SCAN predicts that B2 TiAu [Pm-3m] has an atomic volume of 17 Å³/atom. As measured, TiAu (Pm-3m) has a volume of 17.23 Å³/atom (diffraction).